When GeBi2SeTe3 (R3m, rhombohedral) is calculated with rev-vdW-DF2, the formation energy is -0.04 eV per atom.
We ran r2SCAN meta-GGA on magnesium scandium tantalum oxide (Mg2ScTaO6) (P4/mmm, tetragonal) and found that its formation energy is -2.72 eV per atom.
When Ta2CSi (Pmmn, orthorhombic) is calculated with PET-MAD-S 1.6 (machine-learned potential), the formation energy is -0.44 eV per atom.
When SnGeSi2Se8 (P3, trigonal) is calculated with MACE-MPA-0 (machine-learned potential), the formation energy is -0.15 eV per atom.
We ran PET-MAD-S 1.6 (machine-learned potential) on C7Si5 (C2, monoclinic) and found that its formation energy is 0.28 eV per atom.
We ran DFT (PBEsol) on yttrium scandium aluminum nitride (Y2ScAlN4) (R3m, rhombohedral) and found that its formation energy is -1.62 eV per atom.
When zirconium niobium nitride (Zr4NbN5) (R-3m, rhombohedral) is calculated with DFT (PBEsol), the formation energy is -1.82 eV per atom.
When NaIn3 (Pm-3m) is calculated with PET-OMAD-S (machine-learned potential), the formation energy is -0.11 eV per atom.
When yttrium tantalum selenide (YTaSe4) (P-6m2, hexagonal) is calculated with r2SCAN+D3(BJ), the formation energy is -1.02 eV per atom.
We ran DFT (PBE) on yttrium aluminum gallium oxide (Y3Al2GaO9) (P-3m1, trigonal) and found that its formation energy is -2.94 eV per atom.
When CoPt3Sn4 (R3m) is calculated with DFT (PBEsol), the formation energy is -0.30 eV per atom.
When C14 HfFe2 is calculated with DFT (PBE), the formation energy is -0.34 eV per atom.
When dysprosium nickel indium germanide (Dy4Ni2InGe4) (C2/m, monoclinic) is calculated with DFT (PBE), the formation energy is -0.79 eV per atom.
When the Mo-Ru compound Mo2Ru (Fm-3m, cubic) is calculated with DFT-LDA (remark: doubtful: it includes the strain energy of another functional's geometry), the formation energy is 0.83 eV per atom.
We ran PBE+U on CaCdCr4O8 (Pmmn) and found that its formation energy is -2.39 eV per atom.
We ran DFT-LDA on PbSb2O6-type SrSb2O6 (remark: doubtful: it includes the strain energy of another functional's geometry) and found that its formation energy is -2.23 eV per atom.
We ran DFT-LDA on marcasite-type FeSe2 (remark: doubtful: it includes the strain energy of another functional's geometry) and found that its formation energy is -0.52 eV per atom. Experiment gives it a formation enthalpy of -108.7 kJ/mol (powder, 298.15 K, assessed thermochemical data).
We ran LAK on AuSb2GaTe5 (P-3m1, trigonal) (P-3m1 order with 33% unlike pairs) (remark: doubtful: it includes the strain energy of another functional's geometry) and found that its formation energy is -0.04 eV per atom.
We ran DFT (PBEsol) on a sheet of Re2VS4Se2 and found that its formation energy is -0.62 eV per atom.
When aluminum tin vanadium oxide (AlSn2VO8) (I-4, tetragonal) is calculated with DFT (PBE), the formation energy is -1.97 eV per atom.
When WMoSe4 (P-6m2) is calculated with rev-vdW-DF2, the formation energy is -0.62 eV per atom.
When strontium lanthanum bismuth oxide (Sr2LaBiO6) (P4/mmm, tetragonal) is calculated with vdW-DF2, the formation energy is -2.43 eV per atom.
When the Ta-W-Ru compound Ta2WRu9 (P4/mmm, tetragonal) is calculated with DFT (PBE) (remark: doubtful: it includes the strain energy of another functional's geometry), the formation energy is -0.12 eV per atom.
When Y2S2Se (P-3m1) is calculated with r2SCAN+rVV10 (remark: doubtful: it includes the strain energy of another functional's geometry), the formation energy is -1.88 eV per atom.
We ran DFT (PBE) on ordered Sc0.6In0.4N (R-3m, rhombohedral) (remark: doubtful: it includes the strain energy of another functional's geometry) and found that its formation energy is -0.99 eV per atom.
When silver lithium tantalum oxide (AgLiTa2O6) (Cmmm, orthorhombic) is calculated with PW91 (remark: doubtful: it includes the strain energy of another functional's geometry), the formation energy is -2.33 eV per atom.
When manganese rhodium germanide (MnRhGe) (P-62m, hexagonal) is calculated with SevenNet-l3i5 (machine-learned potential), the formation energy is -0.40 eV per atom.
When vanadium tantalum silicide (VTaSi2) (Pmmm, orthorhombic) is calculated with LAK, the formation energy is -0.18 eV per atom.
When B6N5P (Cm, monoclinic) is calculated with SevenNet-l3i5 (machine-learned potential) (remark: doubtful: it includes the strain energy of another functional's geometry), the formation energy is -0.93 eV per atom.
We ran PBE+U on MnTi2P2O10 (Fdd2) and found that its formation energy is -2.91 eV per atom.
When CoV2O5 (Cc) is calculated with PBE+U, the formation energy is -2.18 eV per atom.
We ran vdW-DF-cx on lithium iron nickel oxide (Li2FeNiO4) (I-4m2, tetragonal) (remark: doubtful: it includes the strain energy of another functional's geometry) and found that its formation energy is -1.62 eV per atom.